Simulation summary

M11 run on Ge₃Ru₂ (R3̄c, rhombohedral) (remark: doubtful) finished: calculated minimum vertical band gap = 5.397 eV; vs experiment: Ge3Ru2 (high-temperature, P-4c2): band gap = 0.34 eV (thermal gap)
HSE06 run on disodium hexafluorotitanate (P3̄1m, trigonal), lattice fixed to that of Ag₂TiF₆ finished: calculated minimum vertical band gap = 7.008 eV
ωB97X run on Ba2Sr2PbGeS8 (Pm) finished: calculated minimum vertical band gap = 7.132 eV
HSE03 run on InAl2GaSb3As (Pm), +2% biaxial strain in the (001) plane (remark: doubtful: the gap is so narrow that the bands may be crossed or inverted) finished: calculated minimum vertical band gap = 0.132 eV
HSE06 run on yttrium zirconate pyrochlore, uniaxially strained by +3.6% along [001], zero transverse strain finished: calculated minimum vertical band gap = 4.503 eV, elastic strain energy = 15.82 meV atom⁻¹, axial stress under uniaxial loading (tensile positive) = 10.97 GPa
SOGGA run on rubidium bromide (R3m, rhombohedral) finished: calculated minimum vertical band gap = 4.006 eV; vs experiment: RbBr (Fm-3m): optical gap = 6.6 eV (lowest absorption peak)
r2SCAN run on OSr₂Te (P4/nmm, tetragonal) finished: calculated minimum vertical band gap = 2.376 eV
MN15 run on dilithium disulfide (P6₃/mmc, hexagonal), (0001) plane strained biaxially by +4.5%, remaining dimensions unchanged finished: calculated minimum vertical band gap = 4.665 eV
r2SCAN run on ordered MgS₀.₆Te₀.₄ (Immm, orthorhombic) finished: calculated minimum vertical band gap = 0.847 eV
HSE06+D3(BJ) run on C₁₄H₁₂Ag₂F₆N₄O₄ (P1̄, triclinic) finished: calculated minimum vertical band gap = 4.392 eV, hole conductivity effective mass (directional harmonic mean) = 2.691 m₀
LDA run on AlBGa₂N₄ (P6̄m2, hexagonal) finished: calculated minimum vertical band gap = 1.341 eV
r2SCAN+D3(BJ) run on C₄H₁₀N₂S₄ (P2₁/c, monoclinic) finished: calculated minimum vertical band gap = 0.834 eV